We ran r2SCAN on HfTi2V6Mn3 (space group Immm) (-1.2% biaxial strain in the (001) plane) (remark: without LO-TO splitting) and found that its top optical phonon is 315 cm-1. When monoclinic ZnHgCdSnS₄ (space group Pm, No. 6) is calculated with BEEF-vdW, the mean electron mass is 0.55 m_e. When tetragonal Mg₂RuSc₂ (space group I4/mmm, No. 139) is calculated with PBEsol, the bulk modulus is 64 GPa. When chalcopyrite AlCuS₂ ((110) biaxial strain, ε = -3%) is calculated with PET-OMAD-S (machine-learned potential), the energy relative to the unstrained cell is 15.11 meV/atom and the mean in-plane stress, positive in tension is -4.481 GPa. When AlSiTe (space group R-3m) (+3% shear strain between [1-100] and [0001]) is calculated with rev-vdW-DF2 (remark: without LO-TO splitting), the top optical phonon is 473 cm-1. When NO2 (Im-3) at ambient pressure is measured, the volume is 12.94 Å³/atom (100 K, diffraction). We ran HSE06+D3 on cubic NO₂ (space group Im-3, No. 204) (under 4 GPa pressure) and found that its volume is 10.8 Å³/atom. We ran r2SCAN on tetragonal Al₂GaN₃ (space group I4/mmm, No. 139) (under 5 GPa pressure) (remark: without LO-TO splitting) and found that its top optical phonon is 760 cm-1. We ran r2SCAN+D4 on KAgO2 (space group C2/c) (+1.5% biaxial strain in the (001) plane, other dimensions held) and found that its energy relative to the unstrained cell is 1.669 meV/atom and its mean in-plane stress, positive in tension is 0.890 GPa. When trigonal VTaCSe₂ (space group P3m1, No. 156) (using the TaNbCSe₂ cell parameters) is calculated with LDA, the calculated band gap is 0.00 eV. We ran TASK on monoclinic Al₄NPAs₂ (space group Pm, No. 6) and found that its calculated smallest direct gap is 0.874 eV. We ran MACE-MPA-0 (machine-learned potential) on cubic GaCo₂Hf (space group Fm-3m, No. 225) (remark: without LO-TO splitting) and found that its top optical phonon is 202 cm-1. We ran HISS+SOC on trigonal GaIn₅As₂Sb₄ (space group P3m1, No. 156) and found that its volume is 31.3 Å³/atom. We ran rSCAN on hexagonal AlTi₄N₂S (space group P-6m2, No. 187) and found that its calculated band gap is 0.00 eV. When Y3CuZn2 (space group P-3m1) is calculated with LDA, the energy of formation is -0.31 eV/atom. We ran PBEsol on CdHgZn3Te5 (space group R3m) and found that its hole mass (harmonic mean over directions) is 0.122 m_e, its shear modulus (Hill average) is 18.73 GPa, its Young's modulus (Hill average) is 49.45 GPa, its elastic constant C11 is 70.64 GPa and its elastic constant C12 is 34.27 GPa. We ran AM05 on cubic AlNb (space group Fd-3m, No. 227) (using the WAl cell parameters) and found that its density of states within about 0.2 eV of the Fermi level is 0.782 states/eV per atom. We ran PBEsol on trigonal ZrGe₂O₆ (space group P-31m, No. 162) and found that its energy of formation is -2.35 eV/atom. We ran r2SCAN on trigonal GaIn₂PAs₂ (space group P3m1, No. 156) and found that its calculated band gap is 0.30 eV. Measurements on AlAgSe2 (I-42d) find a band gap of 2.55 eV. We ran PBEsol on tetragonal AlAgSe₂ (space group P-4m2, No. 115) and found that its calculated band gap is 0.66 eV. When rhombohedral Ga₇P₃As₄ (space group R3m, No. 160) is calculated with r2SCAN, the mean electron mass is 0.18 m_e. When monoclinic AlLiMg₂Se₄ (space group Cm, No. 8) is calculated with mTASK, the mean electron mass is 0.38 m_e. We ran HSE06 on Sr2NiCu (space group Amm2) and found that its density of states within about 0.2 eV of the Fermi level is 0.476 states/eV per atom and its mean Fermi velocity is 4.964 10⁵ m/s. We ran PBEsol on tetragonal Ca₃SrS₄ (space group P4/mmm, No. 123) and found that its lowest optical phonon at the zone centre (negative if imaginary) is 73.16 cm⁻¹, its mean electronic relative permittivity is 5.114, its long-wavelength refractive index (mean over directions) is 2.261 and its birefringence (extraordinary less ordinary index) is 0.002. We ran WC on orthorhombic Ga₂Se₂Te (space group Immm, No. 71) and found that its energy of formation is -0.29 eV/atom. When monoclinic AlGa₃Ca₂ (space group Cm, No. 8) is calculated with MACE-MPA-0 (machine-learned potential), the volume is 21.9 Å³/atom. When rhombohedral Zn₄Mg₃O₇ (space group R3m, No. 160) is calculated with PBEsol, the elastic Debye temperature is 451.1 K. When SrMgTi2O6 (space group Fm-3m) is calculated with r2SCAN, the mean electron mass is 0.61 m_e. When tetragonal CdAgAsS₄ (space group I-4, No. 82) (using the AgZnAsS₄ cell parameters) is calculated with GW (G₀W₀@r2SCAN), the calculated band gap is 2.70 eV. When rhombohedral GaInSc₂N₄ (space group R3m, No. 160) (uniaxially strained by +1.6% along [0001]) is calculated with PBEsol, the volume is 11.2 Å³/atom. When tetragonal PdCs₂H₄ (space group P4₂/mnm, No. 136) is calculated with r2SCAN, the static permittivity is 5.8. When monoclinic GaBiO₃ (space group Cm, No. 8) (under 6 GPa pressure) is calculated with PBEsol, the lowest optical phonon at the zone centre (negative if imaginary) is 57.90 cm⁻¹, the mean electronic relative permittivity is 5.973 and the long-wavelength refractive index (mean over directions) is 2.444. We ran r2SCAN on rhombohedral FeInB₂O₆ (space group R-3, No. 148) (uniaxially strained by -1% along [11-20]) (remark: not the ground state) and found that its largest spin moment on one atom is 4.128 μB, its energy relative to the unstrained cell is 0.826 meV/atom and its uniaxial stress, positive in tension is -2.719 GPa.